DFT results

Within Ziman's formula (on r2SCAN's electron-phonon coupling, with PBEsol's spin-orbit correction), YSbSe (#129) (spin-orbit: if heavy) is found to have a relative increase in electron-phonon resistivity with temperature at 300 K in r²SCAN (spin-orbit correction included, if any) of 0.353 % per K.
Ga2SnSe3 (P63mc) was studied in r2SCAN+rVV10, where its net magnetic moment μ equals 0.00 μ_B/atom.
Within r2SCAN+U, Sr6Ni5O15 (P321) is found to have a shear modulus of 54 GPa and a Young's modulus of elasticity of 141 GPa.
Within a fit to the RPA's screening (on r2SCAN's bands), Mg₂TeSe (#194) is found to have a range-separation parameter of 1.20 Å⁻¹.
Within the study of doping limits (r2SCAN+rVV10, against HSE06's band edges), Sr₄Ga₈Ge₁₅ (#146) is found to have a Fermi-level limit for hole doping, measured upward from the top of the valence band of 0.32 eV and a depth of the n-type pinning level below the bottom of the conduction band of -0.01 eV.
Within G₀W₀@PBEsol, Fe₂Pd (#139) is found to have an inelastic lifetime τ of 2 eV electrons from PBEsol-based G0W0 of 1.8 fs, an electron inelastic mean free path at 2 eV (G0W0 on top of PBEsol) of 0.7 nm, an electron inelastic mean free path at 5 eV (G0W0 on top of PBEsol) of 1.2 nm, a quasihole lifetime at 2 eV from one-shot GW on top of PBEsol of 2.9 fs, a PBEsol+G₀W₀ inelastic mean free path (IMFP) of 2 eV holes of 0.6 nm and a majority-to-minority electron IMFP ratio λ↑/λ↓ at 2 eV from G₀W₀ with a PBEsol starting point of 29.0.
Within r2SCAN+rVV10, AlSiSe (#166) is found to have an E_form of -0.57 eV per atom.
Within isotropic Eliashberg theory in r2SCAN, Sc₄O₃ (#65) (spin-orbit: if heavy) is found to have a Tc (iso. Eliashberg, r2SCAN, incl. any SOC correction) of 8.4 K.
Within r2SCAN+rVV10, L10 CuAu (P4/mmm) is found to have a shear modulus of 29 GPa and a Young's modulus of elasticity of 83 GPa. Experiment gives CuAu (fcc, Fm-3m) a Young's modulus of 102.97 GPa (polycrystal).
titanium dioxide-II (#60) was studied in r2SCANh, where its calculated band-gap energy equals 3.94 eV. In the lab, TiO2 (Pbcn) shows a band gap of 3.18 eV (powder, nanostructure, valence-loss EELS and UV-VIS diffuse reflectance).
beta-Ga2Se3 (Cc) was studied in AMSET without the carriers' screening of phonons (r2SCAN's bands fitted to HSE06's, with spin-orbit coupling), where its AMSET hole drift mobility at T = 900 K equals 3 cm2/V·s, its AMSET thermopower at 900 K for 10¹⁹ cm⁻³ hole doping equals 470 uV/K, its AMSET hole mobility along the second-best axis at 900 K equals 2 cm2/V·s, its Fröhlich scattering rate for holes in the pristine material at 900 K equals 375.1 per ps, its ratio of POP to total scattering rate for holes in the pristine crystal at T = 900 K equals 90 % and its p-type power factor anisotropy at 900 K (AMSET, best-axis peak over worst-axis value at the same doping) equals 6.4.
Within Boltzmann transport at a constant relaxation time (r2SCAN's bands fitted to HSE06's, with spin-orbit coupling), Tl₃GeTe₃ (#148) (temperature: 600, bands: hse06, doping: 19) is found to have a CRTA Seebeck coefficient α at nh = 10¹⁹ cm⁻³ and T = 600 K of 501 uV/K, a conductivity mass of holes (p = 10¹⁹ cm⁻³, T = 600 K) of 1.32 m_0, a Nv*K* (p-type, 10¹⁹ cm⁻³, 600 K) of 2.5, a p-type PF_max (600 K, τ = 10 fs) of 25.8 μW/(cm K²), a (S²σ)_max for hole doping along the highest-PF axis (CRTA, τ = 10 fs, T = 600 K) of 28.4 μW/(cm K²) and a ratio of the maximum p-type power factor along the best axis to the worst-axis power factor at the same carrier concentration and 600 K of 1.4.